[r2SCAN+rVV10] O3PdTe (space group P21/m): atomic volume = 15.1 Å³/atom
[r2SCAN] CdMg2Se5Zn2 (space group I-4m2): atomic volume = 25.3 Å³/atom
[LDA] C7H5P (space group Pc): calculated bandgap = 2.89 eV
[MACE-MPA-0 (machine-learned potential)] wurtzite beryllium oxide (space group P63mc), +5.4% [11-20]/[1-100] shear strain: strain energy Es = 8.455 meV per atom, shearing stress = 7.169 GPa
[LDA] Cd3PbSe4 (space group Pm-3m), keeping the Cd3PbS4 lattice: average DOS within approximately ±0.2 eV of the Fermi level = 0.145 states/eV per atom, isotropic shear modulus μ (Hill approximation) = 42.72 GPa, E_VRH = 115.1 GPa, second-order elastic constant C11 = 256.2 GPa, second-order elastic constant C12 = 60.99 GPa, second-order elastic constant C44 = 22.70 GPa
[r2SCAN] In4AlAs3Sb2 (space group Imm2): bulk modulus B = 54 GPa
[r2SCAN] Co3MoSi4 (space group R3), -3% isotropic strain within the (10-10) plane: c lattice constant = 7.777 Å, calculated density = 7.028 g/cc, mean distance to the closest neighbouring atom = 2.285 Å, minimum first-shell coordination distance d_min of Mo = 2.371 Å, d_max from Mo to its first coordination shell = 2.822 Å, perpendicular strain ε⊥ along the (10-10) normal = 2.745 %
[TM] Cd3Be2Se4Te (space group Imm2): atomic volume = 23.8 Å³/atom
[LMBJ] AgAlSiS4 (space group C2): calculated minimum direct band gap = 2.776 eV
[WC] Mg3TeSe2 (space group Immm): calculated bandgap = 0.90 eV
[PBEsol] Pt3V2Zn (space group P4/mmm), +1.6% isotropic strain within the (110) plane: calculated bandgap = 0.00 eV
[MS-PBEl] CuInTe2 (copper indium telluride) (space group I-42d), -2.25% strain applied along the [001] axis: calculated minimum direct band gap = 0.186 eV; vs expt.: unstrained CuInTe2 (I-42d): band gap 0.95 eV
[rev-vdW-DF2] In5SbSe9 (space group P31m): calculated bandgap = 0.15 eV
[HSE06+D3] CSe2 (space group P42/mnm), at 2 GPa: atomic volume = 26.4 Å³/atom
[r2SCAN] AlB2O6Sr (space group R-3), under 8 GPa: volume change = -6.863 %
[HSE06] Cd2Pb3Se5 (space group R-3m), keeping the Pb3Cd2S5 lattice: calculated minimum direct band gap = 0.955 eV
[PET-OMAD-S+D3(BJ) (machine-learned potential)] Br4CN2S3 (space group Pna21), under 1 GPa (remark: without LO-TO splitting): maximum zone-center phonon frequency (no LO-TO splitting) = 1334 cm^-1
[r2SCAN] PPd2SnSr (space group I4mm): calculated density = 7.240 g/cc, mean distance to the closest neighbouring atom = 2.668 Å, lattice parameter along the a axis = 4.459 Å, c lattice constant = 10.39 Å, average Sn-site bond length (5 nearest neighbors) = 2.671 Å
[DD-RSH-CAM] Al5PAs3Sb (space group C2), C2 order with 50% unlike pairs: calculated bandgap = 1.94 eV
[TASK] Na3AsS4 (sodium thioarsenate) (space group I-42m) (remark: doubtful): average electron effective mass = 2.37 m_e
[r2SCAN+D3(BJ)-ATM] C8H18N2Se4 (space group C2/m): formation energy per atom = -0.09 eV/atom
[SevenNet-0 (machine-learned potential)] CCuNb2S2 (space group P3m1): formation energy per atom = -0.71 eV/atom
[MS-PBEl] MnCo2Ge (space group Fm-3m), -3% biaxial strain in the (001) plane: average DOS within approximately ±0.2 eV of the Fermi level = 0.320 states/eV per atom, Fermi-surface average of vF = 4.996 10⁵ m/s, near-EF spin polarization = 98.40 %, max. atomic spin moment ms = 3.093 μ_B, strain energy Es = 20.18 meV per atom, average in-plane stress (tensile positive) = -8.890 GPa; vs expt.: unstrained MnCo2Ge (Fm-3m): ordered moment 3.61 μB (for Mn, spin moment, neutron scattering)
[MS-B86bl] Ga2MnPd (space group P4/mmm) (remark: not the ground state): calculated bandgap = 0.00 eV
[MACE-MPA-0 (machine-learned potential)] FeRh2Al4 (space group I4/mmm) (remark: without LO-TO splitting): maximum zone-center phonon frequency (no LO-TO splitting) = 359 cm^-1
[PBEsol] InMn2NRu (space group P4/mmm): calculated density = 9.385 g/cc, mean distance to the closest neighbouring atom = 2.101 Å, lattice parameter along the a axis = 3.831 Å, c lattice constant = 4.096 Å, average Ru-site bond length (2 nearest neighbors) = 2.048 Å
[r2SCAN] Sn2GePb (space group I-42d), +1.5% uniaxial strain along [001], other dimensions held: mean distance to the closest neighbouring atom = 2.747 Å, minimum first-shell coordination distance d_min of Pb = 2.922 Å, d_max from Pb to its first coordination shell = 2.922 Å
[r2SCAN] CuMnZn6 (space group Fm-3m) (remark: not the ground state): atomic volume = 13.6 Å³/atom
[PBEsol] CuAl2-type CuIn2: formation energy per atom = -0.02 eV/atom
[HSE06] CaFeOTe (space group P21/m): max. atomic spin moment ms = 3.533 μ_B
[WC] Y3Mn2In3 (space group P-62m): average DOS within approximately ±0.2 eV of the Fermi level = 1.087 states/eV per atom, near-EF spin polarization = -30.77 %, max. atomic spin moment ms = 3.314 μ_B
[r2SCAN] ReTa4 (space group I4/m), under 15 GPa: lattice parameter along the a axis = 7.211 Å, c lattice constant = 3.142 Å, calculated density = 18.50 g/cc, mean distance to the closest neighbouring atom = 2.721 Å, minimum first-shell coordination distance d_min of Ta = 2.721 Å, d_max from Ta to its first coordination shell = 3.287 Å